DFT-HSE06 run on Cd3STe2 [Cmc21], in the Hg3STe2 lattice finished: calculated bandgap energy = 1.65 eV
B1WC run on R-Nb2O5 [C2/m], [010], [001] shear strain component = +3.6% finished: calculated bandgap energy = 3.60 eV; vs experiment: unstrained Nb2O5 (amorphous): band gap = 3.4 eV
DSH run on Ba3CdO4 [Cmmm] (remark: doubtful: the step to a band edge, which was taken from another method's bands, may not hold here) finished: calculated bandgap energy = 3.93 eV
PBEsol+SOC run on TiRhAg2 [I4/mmm], under 1.5 GPa pressure finished: calculated bandgap energy = 0.00 eV
AM05 run on Ti3Ir2Ga3 [P-62m] finished: calculated bandgap energy = 0.00 eV
DFT-r2SCAN run on YVO4 [Cmcm] finished: calculated bandgap energy = 3.65 eV; vs experiment: YVO4 (zircon, I41/amd): band gap = 3.8 eV (single crystal, optical absorption and reflectance)
DFT-HSE06 run on ordered Sc0.5In0.5N [P3m1], uniaxial strain ε = -1.5% along [1-100] finished: calculated bandgap energy = 2.39 eV
HISS run on TaZnGaSi [I-4m2] finished: calculated bandgap energy = 0.00 eV
r2SCAN+D4 run on ordered In1.5Ga0.5BAs3 [P3m1] finished: calculated bandgap energy = 0.00 eV
rMS-RPBEl run on In4BSb5 [Imm2], +0.5% biaxial strain in the (001) plane finished: calculated bandgap energy = 0.00 eV
DFT-HSE06 run on K2CdGeTe4 [I-4] finished: calculated bandgap energy = 1.93 eV
DFT-HSE06 run on RbO4Cl [I-42m] finished: calculated bandgap energy = 7.53 eV
PBEsol+DMFT run on AuPd2Sn [P3m1] finished: calculated bandgap energy = 0.00 eV
r2SCAN0 run on Cu2CdSnSe3Te [Cm], biaxially strained by -1.5% in the (010) plane, cell otherwise fixed finished: calculated bandgap energy = 1.48 eV
B3PW91 run on ScWN3 [P21/m], on the lattice of YWN3 finished: calculated bandgap energy = 2.68 eV
DFT-r2SCAN run on Ag2SiS3 [C2/c] finished: calculated bandgap energy = 1.41 eV
TASK run on AuSbS [Pmn21] finished: calculated bandgap energy = 0.00 eV
HSE06+D3(BJ) run on Zr3SSe5 [P3m1], at 4 GPa finished: calculated bandgap energy = 0.21 eV
DFT-r2SCAN run on NaAgTe [P63/mmc] finished: calculated bandgap energy = 0.76 eV
DFT-PBEsol run on Pb4Ge2SeTe5 [P3m1], on the lattice of Pb4Sn2SeTe5 finished: calculated bandgap energy = 0.72 eV
DFT-HSE06 run on CoSi [Pnma] finished: calculated bandgap energy = 0.00 eV
MS-PBEl run on Cs3Li2Cl5 [Imm2], on the lattice of Cs3Li2Br5 finished: calculated bandgap energy = 5.11 eV
TPSS run on delafossite CuInO2 [R-3m], -1.5% uniaxial strain along [11-20] finished: calculated bandgap energy = 0.44 eV
BEEF-vdW run on Rb3PSe4 [I-43m] finished: calculated bandgap energy = 1.83 eV